Simulation summary

B2 Ni5 [No. 65], spins ferromagnetic
functional: DFT-r2SCAN
lattice constant a: 3.039 Å
lattice constant b: 15.16 Å
lattice constant c: 2.759 Å
density: 8.231 g/cm³
mean distance to the nearest neighbour: 2.044 Å

S3 Se1 V1 Zr1 [No. 6], -1.5% uniaxial strain along [010]
functional: rVV10
lattice constant a: 5.896 Å
lattice constant b: 3.474 Å
lattice constant c: 6.162 Å
density: 4.175 g/cm³
mean distance to the nearest neighbour: 2.466 Å
shortest distance from V to its first shell of neighbours: 2.412 Å

In2 O6 Pt1 Sn1 [No. 146]
functional: DFT-r2SCAN
lattice constant a: 5.506 Å
lattice constant c: 14.59 Å
density: 8.313 g/cm³
mean distance to the nearest neighbour: 2.121 Å

Al4 Ni3 Ru2 W1 [No. 99], +3% uniaxial strain along [110]
functional: DFT-r2SCAN
lattice constant a: 2.977 Å
lattice constant c: 14.55 Å
density: 8.631 g/cm³
mean distance to the nearest neighbour: 2.508 Å
shortest distance from Ni to its first shell of neighbours: 2.458 Å
longest distance from Ni to its first shell of neighbours: 2.977 Å

NiAs-type niobium(II) sulfide, -0.75% uniaxial strain along [11-20]
functional: DFT-r2SCAN
lattice constant a: 3.298 Å
lattice constant c: 6.645 Å
density: 6.665 g/cm³
mean distance to the nearest neighbour: 2.523 Å
shortest distance from Nb to its first shell of neighbours: 2.523 Å
longest distance from Nb to its first shell of neighbours: 2.524 Å
experiment: unstrained NbS (NiAs type, P63/mmc): a = 3.33, c = 6.39 Å

Hg1 Pb2 Te4 Zn1 [No. 10]
functional: DFT-r2SCAN
lattice constant a: 7.617 Å
lattice constant b: 4.395 Å
lattice constant c: 7.642 Å
density: 8.192 g/cm³
mean distance to the nearest neighbour: 3.031 Å
β of the conventional cell: 109.4 °

WGe2 [I4/mmm]
functional: DFT-r2SCAN
lattice constant a: 3.323 Å
lattice constant c: 8.181 Å
density: 12.10 g/cm³
mean distance to the nearest neighbour: 2.670 Å
experiment: a = 3.32, c = 8.192 Å (β, MoSi2 type, synthesised at high pressure), density 12.1 g/cm³ (MoSi2 type, X-ray density, Ge-rich limit of homogeneity range, X-ray powder diffraction)

Cl10 H6 Pb4 Si4 [No. 2], at 1.5 GPa
functional: HSE06+D3
lattice constant a: 6.457 Å
lattice constant b: 9.398 Å
lattice constant c: 9.657 Å
density: 3.909 g/cm³
mean distance to the nearest neighbour: 1.923 Å
shortest distance from Pb to its first shell of neighbours: 1.747 Å

Fe9 Pd1 Pt2 [No. 123]
functional: DFT-PBEsol
lattice constant a: 3.674 Å
lattice constant c: 11.03 Å
density: 11.15 g/cm³
mean distance to the nearest neighbour: 2.595 Å
shortest distance from Fe to its first shell of neighbours: 2.593 Å
longest distance from Fe to its first shell of neighbours: 2.604 Å

Au1 H6 Li1 Rb2 [No. 139]
functional: DFT-HSE06
lattice constant a: 5.738 Å
lattice constant c: 10.02 Å
density: 3.833 g/cm³
mean distance to the nearest neighbour: 1.941 Å
shortest distance from H to its first shell of neighbours: 1.633 Å
longest distance from H to its first shell of neighbours: 1.776 Å

C10H2I2O2S2 [No. 14]
functional: r2SCAN+D3(BJ)
lattice constant a: 4.168 Å
lattice constant b: 6.621 Å
lattice constant c: 21.50 Å
density: 2.686 g/cm³
mean distance to the nearest neighbour: 1.394 Å
β of the conventional cell: 100.3 °
experiment: a = 4.168, b = 6.676 Å (single crystal, 93.1 K, single-crystal X-ray diffraction, on the paper's own axes)

Cu2 In1 Sn1 [No. 59], started as Pmmn
functional: DFT-r2SCAN
lattice constant a: 4.117 Å
lattice constant b: 5.031 Å
lattice constant c: 7.133 Å
density: 8.106 g/cm³
mean distance to the nearest neighbour: 2.592 Å
shortest distance from Sn to another atom: 2.665 Å

Br4 Rb2 S1 [No. 139]
functional: DFT-HSE06
lattice constant a: 7.677 Å
lattice constant c: 9.283 Å
density: 3.172 g/cm³
mean distance to the nearest neighbour: 2.807 Å

Co2 Ga1 Hf2 Pt2 Zn1 [No. 115], at 6 GPa
functional: DFT-PBEsol
lattice constant a: 4.469 Å
lattice constant c: 5.747 Å
density: 14.47 g/cm³
mean distance to the nearest neighbour: 2.652 Å
shortest distance from Hf to its first shell of neighbours: 2.649 Å
longest distance from Hf to its first shell of neighbours: 2.664 Å

F2 O9 Pb2 Ti4 [No. 12]
functional: DFT-r2SCAN
lattice constant a: 14.77 Å
lattice constant b: 3.825 Å
lattice constant c: 10.27 Å
density: 6.168 g/cm³
mean distance to the nearest neighbour: 1.990 Å
β of the conventional cell: 133.0 °
experiment: a = 14.63, b = 3.83 Å (powder, synchrotron X-ray Rietveld refinement, on the paper's own axes)

Ba2 Ni1 Pd1 Sb2 [No. 187]
functional: DFT-PBEsol
lattice constant a: 4.466 Å
lattice constant c: 9.771 Å
density: 6.723 g/cm³
mean distance to the nearest neighbour: 2.898 Å